Compound, Symmetry, System, Theory, Remark, Result, experiment
Ti3Ir3GeSi2, P-6, -2% biaxial strain in the (0001) plane, PBEsol, -, volume per atom 14.2 Å³ per atom, -
rhombohedral MoNb2Ta2C5, "R-3m, no. 166", "(0001) biaxial strain, ε = +2%", PBE, -, volume per atom 11.3 Å³ per atom, -
trigonal MnCdTe2, "P3m1, no. 156", -, mBJ, not the ground state, largest on-site spin moment 4.408 Bohr magnetons, -
rhombohedral Cu4Co, "R-3m, no. 166", -, LDA, -, density of states within about 0.2 eV of the Fermi energy 0.629 states/eV per atom; spin polarization ratio near the Fermi energy -45.21 %; largest on-site spin moment 1.467 Bohr magnetons, -
hexagonal Ge3Si3N8, "P-6, no. 174", +0.5% uniaxial deformation along [0001], PBEsol, -, lattice parameter along the a axis 7.827 angstrom; c lattice constant 3.010 angstrom; ρ 4.307 g/cm3; average nearest-neighbor distance 1.767 angstrom; shortest bond length from N to its first coordination sphere 1.736 angstrom; longest N bond length in the first coordination shell 1.857 angstrom, -
tetragonal ZnHgTe2, "P-4m2, no. 115", -, PBE, without LO-TO splitting, highest Γ-point phonon frequency 161 cm^-1, -
Sr2MoCrO6, P4/mmm, +2% biaxial strain in the (001) plane, r2SCAN, not the ground state, calculated bandgap 0.00 eV, -
monoclinic LuYSi2O7, "C2, no. 5", -, MS2, doubtful: it includes the strain energy of another functional's geometry, E_f -3.41 eV atom⁻¹, -
tetragonal BiRb6As, "P4/mmm, no. 123", at a pressure of 3 GPa, r2SCAN+D4+SOC, -, calculated bandgap 0.76 eV, -
BaNi2PAs, P4mm, spins alternating (110) planes, TPSS, doubtful, density of states within about 0.4 eV of the Fermi energy 0.681 states/eV per atom, -
Heusler VNi2Sn, Fm-3m, -, PBEsol, -, volume per atom 13.3 Å³ per atom, volume 13.74 Å³/atom (diffraction)
orthorhombic Al4P2AsSb, "Pmm2, no. 25", -, HSE06@PBE, -, calculated bandgap 1.19 eV, -